Computed values

P<sub>2</sub>Se [P2<sub>1</sub>/m] | HSE06+D3(BJ) | calculated smallest direct gap: 0.883 eV
ordered AlP<sub>0.8</sub>Sb<sub>0.2</sub> [I-4] | HSE06 | calculated smallest direct gap: 2.359 eV
MgO<sub>2</sub> [Pa-3], -1.5% biaxial strain in the (001) plane, other dimensions held | RS-DDH | calculated smallest direct gap: 8.430 eV [measured: MgO2 (Pa-3): optical gap = 4.41 eV (nanostructure, UV-Vis absorption)]
In<sub>2</sub>GaAlAs<sub>4</sub> [P3m1] | r2SCAN | calculated smallest direct gap: 0.369 eV
MgCd<sub>2</sub>HgSSe<sub>3</sub> [Pm] | HSE06 | calculated smallest direct gap: 1.435 eV
Pb<sub>2</sub>SrS<sub>3</sub> [P-3m1] | GLLB-SC | calculated smallest direct gap: 2.337 eV
CdAl2Te2Se2 [C2] | r2SCAN | calculated smallest direct gap: 2.075 eV
TiSiC<sub>2</sub> [P-4m2], -1% uniaxial strain along [110] | HSE06 | calculated smallest direct gap: 1.620 eV
NaInSnO<sub>4</sub> [I-4], on the lattice of NaInGeO4 | HSE06 | calculated smallest direct gap: 3.528 eV
alpha-CuInSe<sub>2</sub> | mBJ | calculated smallest direct gap: 0.423 eV [measured: band gap = 1.02 eV (chalcopyrite, 300 K)]
Tl2NaIrF6 [Fm-3m], on the lattice of K2NaIrF6 | HSE06 | calculated smallest direct gap: 3.715 eV
Li2LaYSe4 [P2/m] | r2SCAN+D3(BJ) | calculated smallest direct gap: 2.064 eV
AgGaPH [P3m1], on the lattice of KGaPH | evGW@r2SCAN | calculated smallest direct gap: 1.671 eV
monoclinic RbAsS2 [Cc], +1% biaxial strain in the (010) plane | HSE06 | calculated smallest direct gap: 2.856 eV
KMg<sub>4</sub>Sb<sub>3</sub> [R-3m], +3% biaxial strain in the (0001) plane, other dimensions held | GW (G₀W₀@r2SCAN) | calculated smallest direct gap: 1.511 eV
HgPbSe<sub>2</sub> [P-4m2] | LDA (VWN) (remark: doubtful: the gap is so narrow that the bands may be crossed or inverted) | calculated smallest direct gap: 0.635 eV
PbGe<sub>2</sub>Te<sub>3</sub> [Cm], +1% biaxial strain in the (001) plane | LDA | calculated smallest direct gap: 0.531 eV
Sc<sub>2</sub>InAl<sub>3</sub>N<sub>6</sub> [Pm] | PBEsol | calculated smallest direct gap: 1.393 eV
AlB<sub>2</sub>N<sub>3</sub> [P3m1], +1% biaxial strain in the (11-20) plane | PBE0 | calculated smallest direct gap: 6.322 eV
Sn<sub>2</sub>Ge<sub>3</sub>S<sub>2</sub>Te<sub>3</sub> [Cm] | DD-r2SCANH | calculated smallest direct gap: 0.825 eV
AlBN2 [P-4m2], at 10 GPa | DD-RSH-CAM | calculated smallest direct gap: 5.294 eV
NiMoF<sub>6</sub> [R-3] | HSE06 | calculated smallest direct gap: 2.340 eV | largest spin moment on one atom: 1.804 μB
In<sub>6</sub>AlP<sub>7</sub> [I-4m2] | revM11 (remark: doubtful: the k-mesh, or the interpolation on it, may be too coarse) | calculated smallest direct gap: 8.387 eV
MgZn2SSe2 [P3m1], on the lattice of MgCd2SSe2 | HSE06 | calculated smallest direct gap: 2.157 eV
InGaAlP<sub>3</sub> [C222<sub>1</sub>], on the lattice of InGaAlAs3 | mTASK | calculated smallest direct gap: 2.340 eV
CaCN<sub>2</sub> [P6<sub>3</sub>/mmc] | HSE06 | calculated smallest direct gap: 4.807 eV
Sc<sub>2</sub>InAlN<sub>4</sub> [P2/m] | N12 | calculated smallest direct gap: 1.363 eV
Al<sub>2</sub>B<sub>3</sub>N<sub>5</sub> [Imm2], +2% biaxial strain in the (001) plane, other dimensions held | TM | calculated smallest direct gap: 3.136 eV
ZrSnO<sub>4</sub> [I-4m2] | PBEsol | calculated smallest direct gap: 3.503 eV
CsNaCdSe<sub>2</sub> [I-4m2] | HSE06 | calculated smallest direct gap: 2.244 eV
In<sub>3</sub>AlP<sub>2</sub>As<sub>2</sub> [Amm2], +1.5% uniaxial strain along [001], other dimensions held | LDA | calculated smallest direct gap: 0.217 eV
K<sub>2</sub>ZnGeCl<sub>6</sub> [R3] | HSE06 | calculated smallest direct gap: 4.893 eV